Relaxed structures from a DFT study of interstitial Mn in In2O3 (Ia-3)

They can include metastable forms and reference structures, such as a clean host or a free molecule. Learned potentials proposed many of the starting structures, and made any amorphous part.

A periodic cell (In32MnO48, charge +5, net moment 4 μB), relaxed in DD-RSH-CAM with forces of up to 0.16 eV/Å left:
81
Lattice="0 0 -10.1568 0 10.1568 0 10.1568 0 0" pbc="T T T"
In 5.088 5.14 -10.151
O 6.444 3.714 -9.198
O 1.397 6.453 -9.155
O 8.718 8.701 -9.157
O 3.262 1.37 -9.105
Mn 1.232 1.253 -8.926
O 1.358 9.525 -8.93
O 6.452 0.996 -8.757
O 9.513 1.231 -8.801
O 1.062 3.226 -8.802
O 8.836 5.955 -8.772
O 4.088 8.776 -8.827
O 3.741 4.153 -8.737
O 6.092 6.478 -8.706
In 5.069 2.58 -7.916
In 10.084 7.506 -7.91
In 7.296 4.98 -7.69
In 2.265 5.102 -7.564
In 7.988 10.124 -7.62
In 3.051 10.061 -7.482
In 5.057 7.646 -7.329
In 10.051 2.686 -7.079
O 1.354 1.065 -6.897
O 3.838 6.08 -6.488
O 6.452 9.081 -6.512
O 4.145 1.411 -6.413
O 6.054 3.691 -6.419
O 8.776 4.173 -6.426
O 1.025 6.473 -6.428
O 9.229 8.769 -6.436
O 8.743 1.358 -6.051
O 1.43 3.759 -6.026
O 6.707 6.335 -5.956
O 3.731 8.78 -6.004
In 10.134 0.017 -5.063
In 2.582 2.242 -5.073
In 2.566 7.266 -5.064
In 5.126 10.154 -5.051
In 7.59 2.902 -5.027
In 5.04 5.033 -5.042
In 0.01 5.111 -5.023
In 7.687 8.058 -5.02
O 1.42 8.837 -4.204
O 6.493 1.353 -4.098
O 3.647 3.743 -4.09
O 8.711 6.435 -4.137
O 3.733 0.982 -3.702
O 1.007 1.408 -3.71
O 9.185 3.673 -3.715
O 6.416 4.122 -3.66
O 1.354 6.081 -3.658
O 4.119 6.505 -3.734
O 6.069 8.741 -3.734
O 8.841 9.226 -3.626
In 5.071 2.551 -2.904
In 10.153 7.591 -2.947
In 2.249 10.079 -2.655
In 7.205 0 -2.558
In 2.898 5.139 -2.557
In 7.945 5.098 -2.546
In 10.124 2.562 -2.178
In 5.093 7.616 -2.201
O 0.997 8.72 -1.453
O 8.707 1.002 -1.443
O 4.169 3.743 -1.388
O 1.356 4.122 -1.409
O 6.422 6.057 -1.387
O 9.182 6.514 -1.376
O 3.721 9.211 -1.422
O 5.958 1.413 -1.339
O 8.742 3.728 -0.952
O 3.657 6.458 -0.959
O 6.502 8.808 -0.962
O 1.23 1.365 -0.643
In 9.844 9.846 -0.316
In 7.511 2.239 -0.096
In 2.682 3.079 -0.119
In 10.151 5.117 -0.077
In 7.59 7.219 -0.012
In 2.531 7.995 -0.046
In 5.089 10.123 -0.028

A periodic cell (In32MnO48, charge +5, net moment 4 μB), relaxed in HSE06:
81
Lattice="0 0 -10.1568 0 10.1568 0 10.1568 0 0" pbc="T T T"
In 5.093 5.14 -10.142
O 6.453 3.719 -9.194
O 1.408 6.445 -9.152
O 8.713 8.709 -9.152
O 3.266 1.359 -9.111
Mn 1.227 1.25 -8.935
O 1.346 9.507 -8.916
O 9.496 1.248 -8.819
O 1.056 3.228 -8.815
O 8.844 5.952 -8.762
O 4.088 8.76 -8.819
O 6.445 0.998 -8.75
O 3.744 4.144 -8.737
O 6.096 6.489 -8.714
In 5.068 2.577 -7.915
In 10.091 7.513 -7.908
In 7.295 4.995 -7.668
In 2.272 5.099 -7.569
In 7.984 10.133 -7.626
In 3.036 10.047 -7.474
In 5.077 7.649 -7.311
In 10.038 2.69 -7.098
O 1.34 1.055 -6.889
O 3.849 6.075 -6.495
O 6.44 9.123 -6.523
O 4.135 1.412 -6.413
O 6.053 3.682 -6.411
O 8.78 4.179 -6.421
O 1.027 6.477 -6.421
O 9.229 8.767 -6.435
O 8.731 1.359 -6.06
O 1.432 3.76 -6.039
O 6.701 6.351 -5.951
O 3.729 8.779 -5.99
In 5.122 0.007 -5.051
In 10.138 0.024 -5.073
In 2.578 2.244 -5.08
In 2.568 7.262 -5.062
In 7.592 2.902 -5.025
In 5.065 5.045 -5.035
In 0.019 5.101 -5.027
In 7.662 8.07 -5.042
O 8.675 6.421 -4.154
O 1.419 8.839 -4.207
O 6.5 1.35 -4.099
O 3.641 3.752 -4.093
O 3.731 0.986 -3.693
O 1.006 1.415 -3.715
O 9.195 3.667 -3.718
O 1.342 6.079 -3.652
O 4.125 6.512 -3.736
O 6.057 8.736 -3.738
O 6.418 4.115 -3.642
O 8.835 9.226 -3.629
In 10.141 7.599 -2.959
In 5.07 2.547 -2.904
In 2.901 5.139 -2.556
In 2.245 10.084 -2.647
In 7.203 10.155 -2.558
In 7.942 5.081 -2.535
In 10.132 2.557 -2.181
In 5.091 7.619 -2.196
O 8.717 1.007 -1.455
O 4.184 3.746 -1.39
O 1.36 4.114 -1.417
O 6.421 6.053 -1.395
O 9.187 6.52 -1.378
O 0.998 8.705 -1.449
O 3.726 9.215 -1.421
O 5.955 1.418 -1.329
O 3.656 6.452 -0.952
O 6.512 8.813 -0.952
O 8.747 3.732 -0.944
O 1.246 1.353 -0.662
In 9.835 9.837 -0.325
In 7.52 2.239 -0.086
In 2.694 3.064 -0.134
In 0.006 5.112 -0.069
In 7.596 7.216 -0.012
In 2.532 7.99 -0.039
In 5.086 10.128 -0.016
